Computed values

DFT-PBE predicts that intermetallic TiAgCuAl (P4mm, tetragonal) has a volume per atom of 15 A^3/atom.
DFT (LDA) gives hexagonal close-packed zinc a volume per atom of 14 A^3/atom. In the lab, it shows a volume of 15.21 Å³/atom (diffraction).
DFT-PBE predicts that ordered Mg₀.₇₅Zn₀.₂₅O (Cm, monoclinic) has a volume per atom of 12 A^3/atom.
MACE-MPA-0 (machine-learned potential) gives rock-salt scandium antimonide (Fm3̄m, cubic) (under biaxial strain of -1% in the (110) plane) a volume per atom of 25 A^3/atom. In experiments on unstrained ScSb (Fm-3m), the volume is 24.87 Å³/atom (diffraction).
BLYP predicts that vanadium iron antimonide (VFeSb) (F4̄3m, cubic) (2 GPa) has a volume per atom of 17 A^3/atom.
PBE+D3(BJ) gives hcp tin (P6₃/mmc, hexagonal) a volume per atom of 26 A^3/atom. Measurements on Sn (I41/amd) find a volume of 27.05 Å³/atom (diffraction).
DFT-PBEsol predicts that Mg2Zn (Fm-3m) has a volume per atom of 22 A^3/atom.
DFT (r2SCAN) predicts that tantalum tungsten germanide (TaWGe₄) (P4/mmm, tetragonal) has a volume per atom of 16 A^3/atom.
AM05 gives TiSiC2 (P-4m2) a volume per atom of 12 A^3/atom.
DFT-PBEsol gives rubidium azide (P4/mmm, tetragonal) a volume per atom of 19 A^3/atom.
DFT-PBE gives Zn2SeTe (P-4m2) (-1.2% biaxial strain in the (001) plane) a volume per atom of 26 A^3/atom.
rVV10 predicts that palladium has a volume per atom of 16 A^3/atom. In experiments on it, the volume is 14.71 Å³/atom (diffraction).
DFT-PBEsol predicts that NaCl-type strontium sulfide (3 GPa) has a volume per atom of 25 A^3/atom. In experiments on SrS (Fm-3m) at ambient pressure, the volume is 27.26 Å³/atom (diffraction).
DFT-PBE predicts that cubic titanium carbide (under biaxial strain of -1.2% in the (001) plane) has a volume per atom of 10 A^3/atom. As measured, unstrained TiC (Fm-3m) has a volume of 10.13 Å³/atom (diffraction).
PET-MAD-S 1.6 (machine-learned potential) gives cubic Ca₃PCl₃ a volume per atom of 26 A^3/atom. As measured, it has a volume of 26.22 Å³/atom (diffraction).
SevenNet-l3i5 (machine-learned potential) predicts that ordered Sc₀.₅Al₀.₅N (R3̄m, rhombohedral) (under biaxial strain of -1.6% in the (0001) plane) has a volume per atom of 10 A^3/atom.
optB88-vdW gives PbF2 (Fm-3m) a volume per atom of 18 A^3/atom. Experiment gives it a volume of 18.02 Å³/atom (diffraction).
r²SCAN+D4 predicts that ordered In₀.₅Al₀.₅P₀.₅As₀.₅ (Pmm2, orthorhombic) (under biaxial strain of -1% in the (001) plane) has a volume per atom of 24 A^3/atom.
GFN1-xTB (tight binding) gives indium nitride (under biaxial strain of -1.6% in the (0001) plane) a volume per atom of 17 A^3/atom. When unstrained InN (P63mc) is measured, the volume is 15.39 Å³/atom (diffraction).
DFT-PBEsol gives lanthanum lithium silicide (LaLiSi) (P6₃/mmc, hexagonal) a volume per atom of 22 A^3/atom.
DFT (r2SCAN) predicts that ZrTaGe2 (R-3m) has a volume per atom of 19 A^3/atom.
SevenNet-l3i5 (machine-learned potential) gives intermetallic Ru₅Ir (R32, rhombohedral) a volume per atom of 14 A^3/atom.
DFT (r2SCAN) gives B2 MgLa (Pm3̄m, cubic) a volume per atom of 32 A^3/atom. In the lab, it shows a volume of 31.05 Å³/atom (diffraction).
PBE+D3(BJ) predicts that lanthanum aluminum germanide (I4₁md, tetragonal) has a volume per atom of 23 A^3/atom. When it is measured, the volume is 23.23 Å³/atom (diffraction).